DFT results

compound; symmetry; theory; cell volume per atom [Å^3/atom]; experiment
tetragonal TaRhNiZn; I-4m2; r2SCAN+rVV10; 13.5; -
orthorhombic CdHg2Zn3Se6; Pmm2; MACE-MPA-0 (machine-learned potential); 27.0; -
Fe3Co3Ni; I4mm; DFT (r2SCAN); 11.2; -
monoclinic NaLiPdZnO4; P2/m; HSEsol; 10.0; -
monoclinic ZrNi2Te3; P21/m; BEEF-vdW; 25.2; -
cubic Cr4SnS8; F-43m; DFT (PBEsol); 19.2; -
hexagonal LaPdSn; P-62m; PET-OMat-S (machine-learned potential); 24.3; -
Nb6FeAs2; P-62m; DFT (PBEsol); 16.2; -
trigonal CeTi2O6; P-31m; r2SCAN+rVV10; 12.0; CeTi2O6 (C2/c): volume 12.28 Å³/atom (diffraction)
Sc2Bi2TeSe; P4mm; DFT (r2SCAN); 26.3; -
orthorhombic Nb2VNi; Ama2; r2SCAN+rVV10; 14.9; -
rhombohedral Ti4Bi3Sb; R3; hybrid DFT (HSE06); 20.7; -